{"formula": "hexagonal YMg2Cu9", "sg": "P63/mmc", "xc": "r2SCAN", "lattice constant a [Å]": 4.963, "lattice constant c [Å]": 16.021, "lab value": "a = 5, c = 16.19 Å (hexagonal, ordered CeNi3-derived, 300 K, powder x-ray diffraction)"}
{"formula": "bimolecular gas-phase insertion step SiHCl + MoO2Cl2 → MoO2(SiHCl2)Cl", "xc": "PW6B95-D3(BJ)//ωB97X-D3(BJ)", "remark": "the same calculation in ωB97M-V missed its lab check on transition metals' reaction enthalpies; a species has a lower, rearranged form", "reaction enthalpy at 298 K [kJ/mol]": -168.2}
{"formula": "pristine p(2×2)-reconstructed Si(100) with buckled dimers", "case": "N atom (in C4H10N; bonded to 2 C, and to Si of the surface) of reacted Ta(NtBu)(NEt2)3 (split into C12H29N3Ta (on Si) and C4H10N (on Si)), coverage 0.42 per nm²", "xc": "r²SCAN ΔSCF on r²SCAN+rVV10 geometries", "remark": "not checked against measurements; other products may be lower", "core-level N 1s binding-energy shift (relative to N bonded to 2 C and Ta in gaseous Ta(NtBu)(NEt2)3) [eV]": -0.10, "initial-state part of the N 1s shift (relative to N bonded to 2 C and Ta in gaseous Ta(NtBu)(NEt2)3) [eV]": 1.10, "final-state (screening) part of the N 1s shift (relative to N bonded to 2 C and Ta in gaseous Ta(NtBu)(NEt2)3) [eV]": -1.20}
{"formula": "α-Al2O3", "sg": "R-3c", "case": "Ca on Al's site next to Ge on Al's site, charge +2, spin 1, about C1 symmetry, nucleus: Al with 6 O at 1.80 to 2.15 Å, 5.86 Å from the atom with the most spin", "xc": "r²SCAN on HSE06 geometries", "quadrupole coupling eQVzz/h of ²⁷Al [MHz]": -6.98, "net spin on the atom (in its Voronoi cell) [electrons]": -0.005}
{"formula": "layer of adsorbed acetylacetonate ligands on the Al/Ru-terminated RuAl(110) surface", "case": "1.77 nm² cell, acac: acetylacetonate", "xc": "rev-vdW-DF2", "remark": "not checked against measurements; the surface itself rearranges; a forced packing, past saturation", "mean formation energy per adsorbate (4.5 per nm², against CH4(g), H2O(g) and H2(g)) [eV]": 5.03}
{"formula": "amorphous InGaO_x (In/Ga = 1/2)", "case": "Ga atom (bonded to 4 O; to 5 O without the defect; 2.08 Å from the defect) at an O vacancy (charge +2; the missing O was bonded to 1 In and 2 Ga; nearest metals Ga at 2.1 Å, In at 2.1 Å, Ga at 2.2 Å, Ga at 2.6 Å and Ga at 3.4 Å)", "xc": "HSE06 on r²SCAN geometries", "remark": "such values missed their lab check; a learned potential made the glass", "quadrupole coupling C_Q of ⁷¹Ga [MHz]": 23.2}
{"formula": "single adsorbed titanium atom on (110)-oriented molybdenum strained 3% in biaxial tension", "xc": "transition-state theory on r²SCAN+rVV10", "remark": "not checked against measurements", "rate per path of hopping in the easiest direction (25 °C) [s⁻¹]": 1.9e+06, "rate per path of hopping in the easiest direction (100 °C) [s⁻¹]": 3.3e+07, "rate per path of hopping in the easiest direction (250 °C) [s⁻¹]": 8.6e+08, "rate per path of hopping in the easiest direction (400 °C) [s⁻¹]": 5.2e+09}
{"formula": "Ta2AlC", "sg": "P63/mmc", "case": "La on Ta's site", "xc": "optB86b-vdW on r²SCAN geometries", "remark": "not checked against measurements", "solution energy (against bulk La and bulk Ta) [eV]": 3.03}
{"formula": "gaseous In(EtCp)Me2", "case": "name: (ethylcyclopentadienyl)dimethylindium", "xc": "binary-encounter-Bethe (BEB) theory on Hartree-Fock orbitals with an ωB97M-V threshold", "remark": "this method missed its lab check", "peak total electron-impact ionization cross section [Å²]": 26.4}
{"formula": "cubic NiAl", "sg": "Pm-3m", "case": "random substitution of nickel by rhenium, 11.8 per 100 lattice sites, or 24% of the Ni sites, atoms at rest, averaged over directions", "xc": "LDA + Kubo-Greenwood on PBEsol geometries", "residual resistivity [μΩ cm]": 83.1, "residual resistivity per defect concentration [μΩ cm per % of sites]": 7.0}
{"formula": "polar Pca2₁ HfO2 containing La on 6.25% of cation sites together with compensating O-site vacancies on 1.56% of O sites", "case": "(001) film at -2% biaxial strain, one quasi-random Hf30La2O63 cell, lowest unconstrained path found for polarization reversal in 32 formula units", "xc": "LDA", "remark": "not checked against measurements", "switching barrier [meV per formula unit]": 31.8}
{"formula": "wurtzite-phase Al0.67Sc0.33N(0001) layer between two molybdenum (110) contacts held at the same potential", "case": "8 cation planes thick, ordered alloy with zigzag chains of the rarer cation, bcc Mo strained to fit the film, abrupt single-domain model, with 1/3 H added for each outermost cation at its top interface, polarized away from the top interface, at the interface that the polarization points toward", "xc": "r²SCAN+rVV10", "remark": "not checked against measurements", "areal density of contacts from the film's N to the electrode's Mo [per nm²]": 1.2, "shortest length of contacts from the film's N to the electrode's Mo [Å]": 2.64, "mean length of contacts from the film's N to the electrode's Mo [Å]": 2.64, "areal density of contacts from the film's Al to the electrode's Mo [per nm²]": 19.3, "shortest length of contacts from the film's Al to the electrode's Mo [Å]": 2.75, "mean length of contacts from the film's Al to the electrode's Mo [Å]": 3.00}
{"formula": "gas-phase dissociation Nb(O)H(OiPr)2 → NbO(OiPr)2 + H", "xc": "B2GP-PLYP-D3(BJ)//ωB97X-D3(BJ)", "remark": "not checked against measurements", "bond dissociation energy at 0 K [eV]": 3.14}
{"formula": "HfO2(-111) (monoclinic phase, bare surface)", "case": "ligand transfer O* + GeF4 → O-GeF3* + F*, which hands F to a top Hf atom (originally bonded to 6 O), 1.31 nm² cell", "xc": "HSE06-D3(BJ)//r²SCAN+rVV10", "remark": "not checked against measurements; a higher saddle may lie on the way; the saddle covers only a later part of the step", "activation barrier (from the adsorbed state) [eV]": 0.05, "transition-state energy (relative to the separated reactants) [eV]": -2.62, "overall barrier (largest rise from any state to a later one) [eV]": 0.05}
{"formula": "unsupported 6-cation-layer ZrO2 (-111) slab cleaved from the monoclinic P21/c phase", "case": "bare, doped with 1 Be for Zr and 1 O vacancy per 44 Å² cell, dopants in the second cation layer", "xc": "one-shot HSE06 on r²SCAN+rVV10 orbitals and geometries", "remark": "not checked against measurements; includes a lasting rearrangement of the host; includes a move of the O vacancy to the surface; the k-mesh can miss a band edge", "ionisation energy (face near the dopants) [eV]": 7.32, "ionisation energy (far face) [eV]": 7.58, "electron affinity (face near the dopants) [eV]": 2.20, "electron affinity (far face) [eV]": 2.46, "theoretical band gap (counting any surface states) [eV]": 5.12}
{"formula": "added Cr atom in a-SiN:H (H content 20 at.%)", "case": "charge 0, mean over cells' lowest sites", "xc": "r2SCAN", "remark": "the glass is a bond-switching model; the guest binds to a flaw of the glass in some cells", "Bader charge of Cr [e]": 1.26, "net spin moment [μB]": 4}